## Ga₃AlP₃As (Cm, #8), +3% biaxial strain in the (010) plane, other dimensions held
HSE06@PBE results
calculated energy band gap: 1.86 eV

## SnO, sheet, +3% uniaxial strain along a shortest lattice vector
HSE06@PBE results
calculated energy band gap: 3.89 eV

## molybdenum rhenium sulfide MoReS₄ (P3̄m1, #164), at 2 GPa
PBE+D3(BJ) results
calculated energy band gap: 0.00 eV

## GeS₂ (germanium disulphide) (Pa3̄, #205), on the lattice of SnS2
DFT (r2SCAN) results
calculated energy band gap: 0.00 eV
observed: unstrained GeS2 (amorphous): optical gap 3.15 eV

## 33R-SiC (R3m)
DFT (PBEsol) results
calculated energy band gap: 1.88 eV
observed: band gap 3.0 eV (33R, 4.2 K)

## β-trisilicon tetranitride, started as P63
HSE06@PBE results
calculated energy band gap: 5.78 eV
observed: Si3N4 (amorphous): band gap 5.0 eV (approximate value)

## B20 RuGe (P2₁3, #198), -1% biaxial strain in the (111) plane
hybrid DFT (HSE06) results
remark: doubtful: the step to a band edge, which was taken from another method's bands, may not hold here
calculated energy band gap: 0.56 eV
observed: unstrained RuGe (B20 cubic, P213): band gap 0.15 eV (ceramic, electrical resistivity)

## Lu₂Ge₂O₅ (P3̄m1, #164), at 4.5 GPa
DFT (PBEsol) results
calculated energy band gap: 0.38 eV

## ZrTiNbN3 (Imm2), +0.8% biaxial strain in the (001) plane
DFT (r2SCAN) results
calculated energy band gap: 0.00 eV

## β-H₂CoO₂, +1.6% biaxial strain in the (0001) plane, other dimensions held
rev-vdW-DF2 results
calculated energy band gap: 0.00 eV

## gallium aluminum nitride GaAlN₂ (Pmn2₁, #31)
mBJ results
calculated energy band gap: 3.82 eV

## palladium cadmium phosphide PdCdP₄ (Pc, #7)
DFT (PBEsol) results
calculated energy band gap: 0.15 eV

## 2H-CuGaO2 (P63/mmc), -0.8% biaxial strain in the (0001) plane
HSE06+D3(BJ) results
calculated energy band gap: 2.26 eV
observed: unstrained CuGaO2 (delafossite): optical gap 3.6 eV (direct absorption edge)

## lithium calcium manganese oxide Li₂CaMn₃O₈ (R3̄m, #166)
hybrid DFT (HSE06) results
calculated energy band gap: 3.43 eV

## niobium carbide Nb₃C₂ (P6₃/mmc, #194)
RPBE results
calculated energy band gap: 0.00 eV

## KAlSTe (Pmm2, #25)
SCAN results
calculated energy band gap: 0.28 eV